Simulation summary

- Pb2SiN4 [I-42d]: PBEsol ρ 8.523 g cm⁻³, average nearest-neighbor distance 1.881 Å, a-axis length 7.451 Å, unit cell dimension c 6.998 Å, mean bond length between the Pb site and its 4 nearest neighbours 2.194 Å
- Al4TeSe2S [R3m]: PBE+D3(BJ) ρ 3.525 g cm⁻³, average nearest-neighbor distance 2.472 Å, a-axis length 3.771 Å, unit cell dimension c 48.84 Å, mean bond length between the Al site and its 4 nearest neighbours 2.497 Å
- MgZnB4C4 [P2/m]: PBE ρ 3.203 g cm⁻³, average nearest-neighbor distance 1.729 Å, a-axis length 4.669 Å, b-axis lattice constant 2.761 Å, unit cell dimension c 7.279 Å, conventional unit-cell parameter β 90.66 deg
- W3Fe [R-3m]: LDA ρ 17.64 g cm⁻³, average nearest-neighbor distance 2.643 Å, a-axis length 8.656 Å, unit cell dimension c 2.643 Å, mean bond length between the Fe site and its 8 nearest neighbours 2.648 Å
- InGa4Bi5 [R3m]: PBE ρ 6.849 g cm⁻³, average nearest-neighbor distance 2.809 Å, a-axis length 4.617 Å, unit cell dimension c 56.67 Å, mean bond length between the Bi site and its 4 nearest neighbours 2.831 Å
- LaCuTa2O7 [I-4m2]: PBEsol ρ 7.859 g cm⁻³, average nearest-neighbor distance 2.017 Å, a-axis length 3.864 Å, unit cell dimension c 19.14 Å, mean bond length between the Cu site and its 4 nearest neighbours 2.056 Å
- KZrPBr2 [P-6m2]: PBEsol ρ 3.458 g cm⁻³, average nearest-neighbor distance 2.727 Å, a-axis length 4.376 Å, unit cell dimension c 9.297 Å, mean bond length between the Zr site and its 5 nearest neighbours 2.593 Å
- cubic SrZrO3 [Pm-3m]: PBE ρ 5.173 g cm⁻³, average nearest-neighbor distance 2.261 Å, a-axis length 4.176 Å, mean bond length between the Sr site and its 12 nearest neighbours 2.953 Å [measured: density = 5.48 g/cm³ (cubic, theoretical (X-ray) density), a = 4.154 Å (cubic perovskite)]
- AlMoCo6 [P4/mmm]: LDA ρ 9.342 g cm⁻³, average nearest-neighbor distance 2.455 Å, a-axis length 3.505 Å, unit cell dimension c 6.895 Å, mean bond length between the Mo site and its 12 nearest neighbours 2.469 Å
- As4SeO [Pc]: rev-vdW-DF2 ρ 5.367 g cm⁻³, average nearest-neighbor distance 2.280 Å, a-axis length 6.247 Å, b-axis lattice constant 10.85 Å, unit cell dimension c 3.773 Å, conventional unit-cell parameter β 107.3 deg
- GdZn3 [Pmmm]: PBE (remark: not the ground state) ρ 7.314 g cm⁻³, average nearest-neighbor distance 3.039 Å, a-axis length 4.282 Å, b-axis lattice constant 4.315 Å, unit cell dimension c 4.342 Å, mean bond length between the Gd site and its 12 nearest neighbours 3.050 Å
- LaScO3 [P3m1]: PBEsol ρ 5.681 g cm⁻³, average nearest-neighbor distance 2.180 Å, a-axis length 3.680 Å, unit cell dimension c 5.780 Å, mean bond length between the Sc site and its 4 nearest neighbours 2.098 Å [measured: LaScO3 (perovskite, Pnma): density = 5.786 g/cm³ (from unit-cell volume)]
- Cd3PBi [Pmm2]: PBEsol ρ 7.050 g cm⁻³, average nearest-neighbor distance 2.725 Å, a-axis length 4.247 Å, b-axis lattice constant 4.606 Å, unit cell dimension c 6.950 Å, mean bond length between the Bi site and its 6 nearest neighbours 2.978 Å
- Sn4SOSeTe [Pm]: rVV10 ρ 5.383 g cm⁻³, average nearest-neighbor distance 2.573 Å, a-axis length 4.915 Å, b-axis lattice constant 4.033 Å, unit cell dimension c 11.39 Å, conventional unit-cell parameter β 94.95 deg
- Cd2SeTe [P-4m2]: PBEsol ρ 5.804 g cm⁻³, average nearest-neighbor distance 2.687 Å, a-axis length 4.444 Å, unit cell dimension c 6.250 Å, shortest Cd nearest-neighbor distance 2.657 Å
- Ge [Fm-3m]: PBE ρ 6.121 g cm⁻³, average nearest-neighbor distance 3.032 Å, a-axis length 4.287 Å, mean bond length between the Ge site and its 12 nearest neighbours 3.032 Å [measured: Ge (α, Fd-3m): density = 5.32 g/cm³]
- cubic SnTiO3 [Pm-3m]: r2SCAN ρ 5.936 g cm⁻³, average nearest-neighbor distance 2.120 Å, a-axis length 3.915 Å, mean bond length between the Sn site and its 12 nearest neighbours 2.769 Å
- SrAl2TiO6 [P4/mmm]: PBE ρ 4.686 g cm⁻³, average nearest-neighbor distance 1.980 Å, a-axis length 3.700 Å, unit cell dimension c 7.388 Å, mean bond length between the Ti site and its 12 nearest neighbours 2.499 Å
- Ag2H6SeSO10 [P1]: PBEsol ρ 3.555 g cm⁻³, average nearest-neighbor distance 1.356 Å, a-axis length 5.573 Å, b-axis lattice constant 5.578 Å, unit cell dimension c 8.032 Å, mean bond length between the Ag site and its 6 nearest neighbours 2.504 Å
- SbTaH8 [Pmmm]: PBE+D3(BJ) ρ 5.731 g cm⁻³, average nearest-neighbor distance 1.694 Å, a-axis length 3.007 Å, b-axis lattice constant 4.949 Å, unit cell dimension c 6.052 Å, average distance from the H site to its first coordination shell 1.631 Å
- B2 NiAl [Pm-3m]: PBE ρ 5.868 g cm⁻³, average nearest-neighbor distance 2.507 Å, a-axis length 2.894 Å, mean bond length between the Ni site and its 8 nearest neighbours 2.507 Å [measured: density = 5.86 g/cm³, a = 2.88 Å]
- In3AsSb2 [Imm2]: PBE ρ 5.379 g cm⁻³, average nearest-neighbor distance 2.749 Å, a-axis length 4.593 Å, b-axis lattice constant 13.77 Å, unit cell dimension c 6.474 Å, mean bond length between the In site and its 4 nearest neighbours 2.811 Å
- hcp Co [P63/mmc], started as P-3m1: PBE ρ 9.071 g cm⁻³, average nearest-neighbor distance 2.472 Å, a-axis length 2.488 Å, unit cell dimension c 4.024 Å, shortest Co nearest-neighbor distance 2.472 Å [measured: density = 8.9 g/cm³ (hexagonal, 298 K), a = 2.507, c = 4.069 Å (α, hP2, 298 K)]
- HfTi3Si4 [Pmmm]: PBEsol ρ 6.060 g cm⁻³, average nearest-neighbor distance 2.621 Å, a-axis length 3.662 Å, b-axis lattice constant 4.273 Å, unit cell dimension c 7.609 Å, mean bond length between the Hf site and its 12 nearest neighbours 2.797 Å
- MgCu3O4 [P3m1]: PBEsol ρ 5.123 g cm⁻³, average nearest-neighbor distance 1.925 Å, a-axis length 3.163 Å, unit cell dimension c 20.88 Å, mean bond length between the Cu site and its 4 nearest neighbours 1.943 Å
- body-centered cubic W: PBEsol ρ 19.40 g cm⁻³, average nearest-neighbor distance 2.734 Å, a-axis length 3.157 Å, mean bond length between the W site and its 8 nearest neighbours 2.734 Å [measured: density = 19.1 g/cm³ (bcc), a = 3.16 Å (bcc, pyrolytic deposit)]
- Mg2SSe [P3m1]: PBEsol ρ 2.730 g cm⁻³, average nearest-neighbor distance 2.485 Å, a-axis length 4.122 Å, unit cell dimension c 13.20 Å, mean bond length between the Mg site and its 4 nearest neighbours 2.509 Å
- ZnSnN2 [R3m]: LDA ρ 6.706 g cm⁻³, average nearest-neighbor distance 2.019 Å, a-axis length 3.352 Å, unit cell dimension c 16.20 Å, mean bond length between the Sn site and its 4 nearest neighbours 2.073 Å
- Ca2Ga2O5 [Ima2]: PBE ρ 4.422 g cm⁻³, average nearest-neighbor distance 1.992 Å, a-axis length 14.69 Å, b-axis lattice constant 5.644 Å, unit cell dimension c 5.428 Å, average distance from the Ga site to its first coordination shell 1.966 Å
- MgCu2O3 [P4mm], at 12 GPa: rev-vdW-DF2 ρ 5.877 g cm⁻³, average nearest-neighbor distance 1.955 Å, minimum distance from Mg to its nearest neighbors 2.196 Å, distance from magnesium to the furthest atom in its first coordination sphere 2.203 Å, volume change -24.52 %
- cubic SrTiO3 [Pm-3m], +0.8% biaxial strain in the (110) plane: PBEsol ρ 5.097 g cm⁻³, average nearest-neighbor distance 2.111 Å, minimum distance from O to its nearest neighbors 1.951 Å, distance from oxygen to the furthest atom in its first coordination sphere 1.964 Å, lattice strain perpendicular to the (110) planes -0.498 % [measured: unstrained SrTiO3 (Pm-3m): density = 5.117 g/cm³ (single crystal)]
- MnGe [P213], +1.5% biaxial strain in the (001) plane: PBEsol ρ 8.083 g cm⁻³, average nearest-neighbor distance 2.399 Å, minimum distance from Ge to its nearest neighbors 2.399 Å, distance from germanium to the furthest atom in its first coordination sphere 2.936 Å, lattice strain perpendicular to the (001) planes -0.859 %